First-principles data

WMoSi4 (space group Cmmm); PET-OMAD-S (machine-learned potential) (remark: without LO-TO splitting); top zone-centre optical mode: 420 cm-1
PbHfO2S (space group P4/mmm), at 3 GPa; PBEsol (remark: without LO-TO splitting); top zone-centre optical mode: 482 cm-1
ordered In0.5Ga0.5S (space group P6_3mc), on the lattice of InGaSe2; r2SCAN+rVV10 (remark: without LO-TO splitting); top zone-centre optical mode: 298 cm-1
NaBiF2Br2 (space group P4mm), -1% biaxial strain in the (001) plane; PBE (remark: without LO-TO splitting); top zone-centre optical mode: 288 cm-1
AsSbSeTe2 (space group P21/m); PET-OMAD-S+D3(BJ) (machine-learned potential) (remark: without LO-TO splitting); top zone-centre optical mode: 191 cm-1
Li3Al2Bi2 (space group C2/m); PET-MAD-S 1.6 (machine-learned potential) (remark: without LO-TO splitting); top zone-centre optical mode: 387 cm-1
Mg4Al6O12S (space group I-43m); PBE (remark: without LO-TO splitting); top zone-centre optical mode: 814 cm-1
Al4TeSe2S (space group P3m1); PBE+D3(BJ) (remark: without LO-TO splitting); top zone-centre optical mode: 461 cm-1
B3 AlP; LDA (remark: without LO-TO splitting); top zone-centre optical mode: 439 cm-1; vs measured: zone-centre TO phonon = 54.6 meV (300 K)
4H-SiC, +1.2% biaxial strain in the (0001) plane; PET-OMAD-S+D3(BJ) (machine-learned potential) (remark: without LO-TO splitting); top zone-centre optical mode: 903 cm-1; vs measured: unstrained SiC (3-layer polytype, F-43m): highest zone-centre phonon = 795 cm⁻¹ (Raman)
Ba2BiVO6 (space group P4/mmm); PET-OMat-S (machine-learned potential) (remark: without LO-TO splitting); top zone-centre optical mode: 594 cm-1
Mg3As2 (space group Pn-3m), +2.4% biaxial strain in the (001) plane, other dimensions held; r2SCAN (remark: without LO-TO splitting); top zone-centre optical mode: 358 cm-1
rhombohedral Sb (space group R-3m), at 1.5 GPa; PBEsol (remark: without LO-TO splitting); top zone-centre optical mode: 136 cm-1; vs measured: Sb (R-3m) at ambient pressure: highest zone-centre phonon = 150.8 cm⁻¹ (single crystal, 290 K, femtosecond pump-probe reflectivity)
HfNb3C2N2 (space group P-6m2); MACE-MPA-0 (machine-learned potential) (remark: without LO-TO splitting); top zone-centre optical mode: 602 cm-1
InAlPSb (space group Pmm2), +1% biaxial strain in the (001) plane; PET-OMat-S (machine-learned potential) (remark: without LO-TO splitting); top zone-centre optical mode: 343 cm-1
α-LiAlO2, -0.5% biaxial strain in the (0001) plane; PBEsol (remark: without LO-TO splitting); top zone-centre optical mode: 721 cm-1
Ge3C (space group P-4m2); LDA (remark: without LO-TO splitting); top zone-centre optical mode: 570 cm-1
CoAg2Cu (space group R3m); EAM (force field) (remark: without LO-TO splitting); top zone-centre optical mode: 252 cm-1
ordered In0.5Al0.5P (space group P-4m2); PBE (remark: without LO-TO splitting); top zone-centre optical mode: 401 cm-1
ZnPbSSe (space group R3m); PET-OMAD-S (machine-learned potential) (remark: without LO-TO splitting); top zone-centre optical mode: 214 cm-1
CsSnClI2 (space group Pmmm); PBE (remark: without LO-TO splitting); top zone-centre optical mode: 110 cm-1
half-Heusler MnPdSb; r2SCAN (remark: without LO-TO splitting); top zone-centre optical mode: 188 cm-1
ordered In0.5Al0.5N (space group P3m1); SevenNet-0 (machine-learned potential) (remark: without LO-TO splitting); top zone-centre optical mode: 666 cm-1
LaAlS3 (space group I-4m2); PBE+D3(BJ) (remark: without LO-TO splitting); top zone-centre optical mode: 416 cm-1